[r2SCAN] C54 TiSi2 (001) surface (Fddd, #70), film 10.6 angstroms in thickness: D(E) averaged from about 0.2 eV below to about 0.2 eV above E_F = 0.540 states/eV per atom
[r2SCAN] VTi2HfO8 (Pm, #6), neutral vacant oxygen site (Va_{O}) (site 8 of 8), periodic cell with 24 atoms: cell spin magnetic moment = 2 μB, largest on-site spin moment = 0.975 μB
[PET-OMat-S (machine-learned potential)] Al3NiRu (I4mm, #107): E_f = -0.62 eV/atom
[PET-OMAD-S (machine-learned potential)] GaAlInAs3 (110) surface (C2221, #20), film 11.0 angstroms in thickness: surface energy γ = 1.10 J/m^2
[PBEsol] AlInScN3 (P3m1, #156), titanium on the indium site (TiIn), doped at 1 in 4, biaxially strained by -1.5% in the (0001) plane (remark: doubtful): cell spin magnetic moment = 0.120 μB, largest on-site spin moment = 0.077 μB
[r2SCAN] epsilon-Fe2N-type W2C, neutral vacant tungsten site (VW), W-rich case, periodic cell with 27 atoms: ΔE_f = 1.43 eV
[PET-OMat-S (machine-learned potential)] SnPbS2 (010) surface (Amm2, #38), film 10.3 angstroms in thickness: surface energy γ = 0.34 J/m^2
[PBEsol] fluorite-type Ga2Pt: cell volume per atom = 17.3 A^3/atom [measured: volume = 17.21 Å³/atom (diffraction)]
[MACE-MPA-0 (machine-learned potential)] Sn3Ge4Si2C (Cm, #8): polycrystalline longitudinal sound velocity = 4.381 km s⁻¹, polycrystalline transverse sound velocity = 2.316 km s⁻¹, elastic-constant Debye temperature T_D = 270.0 K
[PET-MAD-S 1.6 (machine-learned potential)] Al5In2AsSb4P2 (Cm, #8): B_0 = 57 GPa
[PBE] Pb3Si5 (R3m), (11-20) surface, 8.6 Å film: work function Φ = 4.17 eV
[LDA] Sn2Si3C2Ge3 (Cm), neutral Ge-on-Sn antisite (4-fold site), 30-atom cell: average outward displacement of the defect's nearest neighbors = -0.163 Å, greatest distance moved by any host atom = 0.163 Å
[LDA] Fe2SbAsS2 (010) surface (Pc, #7), film 17.4 angstroms in thickness (remark: doubtful): IP = 4.92 eV
[LDA] InPS4 (I-4, #82), silicon on the phosphorus site (SiP), on 1 of 5 sublattice sites: energy of substitution = 0.01 eV
[PBEsol] InGaSb2 (Cm): lowest Γ-point phonon frequency excluding acoustic modes (imaginary reported as negative) = 41.88 cm⁻¹
[r2SCAN] NiRuSi2 (Pmn21, #31): calculated E_LUMO − E_HOMO = 0.070 eV
[WC] CaCoNiAs2 (I-4m2), (100) surface, 4.0 Å film: work function Φ = 4.50 eV
[PBEsol] ReSTe (I-4m2, #119), neutral native tellurium interstitial (Te_{i}), periodic cell with 24 atoms: greatest distance moved by any host atom = 1.331 Å
[r²SCAN+D3(BJ)] Zn2CdHg3Te6 (Cm) (remark: doubtful: it includes the strain energy of another functional's geometry): E_f = -0.35 eV/atom
[rev-vdW-DF2] SnTaSe4 (P2/m, #10), isolated sheet, number of layers: 2: D(E) averaged from about 0.2 eV below to about 0.2 eV above E_F = 0.404 states/eV per atom
[PBEsol] thortveitite-type In2Si2O7 (110) surface, film 10.4 angstroms in thickness: IP = 7.32 eV
[LDA] InPd3 (Pm-3m, #221): lattice parameter a = 3.938 Å, calculated density = 11.81 g/cm3, mean nearest-neighbour (NN) spacing = 2.784 Å, closest atom–atom distance = 2.784 Å
[SCAN] GaAl5P2As3Sb (Cm, #8) (remark: doubtful: it includes the strain energy of another functional's geometry): E_f = -0.49 eV/atom
[PBEsol] Al2InN2As (11-20) surface (P3m1, #156), film 7.0 angstroms in thickness: surface energy γ = 0.68 J/m^2